Calculated properties

| crystal | space group | theory | formation energy per atom [eV atom⁻¹] | lab value |
|---|---|---|---|---|
| beta-divanadium nitride | - | GGA-PBE | -0.97 | formation enthalpy -264.5 kJ/mol (298 K) |
| cuprous bromide | P63/mmc | r²SCAN | -0.29 | CuBr (F-43m): formation enthalpy -104.6 kJ/mol (298 K) |
| Ca3GeZn5 | C2/m | r²SCAN | -0.39 | - |
| K6Mg5(CO3)8 | R-3 | r²SCAN+rVV10 | -2.11 | - |
| Al4CuP3S2 | I-4m2 | r²SCAN+rVV10 | -0.81 | - |
| TaCo2 | I4/mmm | r²SCAN | -0.12 | - |
| HfIr2Mn | Pmmm | r²SCAN | -0.79 | - |
| AlInTe3 | Cm | r²SCAN | -0.49 | - |
| Cs6Pb7Tl2 | P1 | r²SCAN | -0.33 | - |
| GdRh3Te6 | R-3 | r²SCAN+rVV10 | -0.68 | - |
| CuHf2P4Sc2 | P-6m2 | r²SCAN | -1.37 | - |
| Fe8AlGe3 | Pmm2 | r²SCAN | -0.01 | - |
| K5RbS3 | Imm2 | r²SCAN+rVV10 | -1.26 | - |
| Li2NaSb2Y | P-3m1 | HSE06 | -0.91 | - |
| ditellurium pentoxide | P21 | r²SCAN | -1.00 | - |
| Ba2LaO6Ta | Cmc21 | r²SCAN | -3.28 | - |
| AgGdS2 | R-3m | GGA-PBE | -1.30 | - |
| AlI2Pd5 | I4/mmm | GGA-PBE | -0.42 | - |
| FFe3O4 | Cc | r²SCAN+U | -1.82 | - |
| platinum cobaltate | R-3m | r²SCAN | -1.08 | - |
| La3Pd3Bi4 | I-43d | r²SCAN | -0.96 | - |
| ReGa2Ge | P42nm | GGA-PBE | -0.08 | - |
| La2Si2Te | P-6m2 | r²SCAN | -1.21 | - |
| EuIrP | P213 | r²SCAN | -1.22 | - |
| AuO3Rb3Sn2 | P-3m1 | vdW-DF3-opt2 | -1.29 | - |
| L10 GaMn | - | r²SCAN | -0.24 | - |
| strontium orthoplumbate | Pbam | r²SCAN | -2.27 | formation enthalpy -1565 kJ/mol, or -2.317 eV/atom (powder, 298.15 K, isoperibol solution calorimetry in 6M HCl) |
| OsSSb | P21/c | r²SCAN | -0.34 | - |
| Mn4NaO8 | C2/m | r²SCAN+U+rVV10 | -1.89 | - |
| Al2Fe2H3O8 | Pm | r²SCAN+rVV10 | -2.01 | - |
| F7Fe5H3O3 | Cm | r²SCAN+U | -2.01 | - |
| CuFe2Cr3S8 | R3m | r²SCAN | -0.82 | - |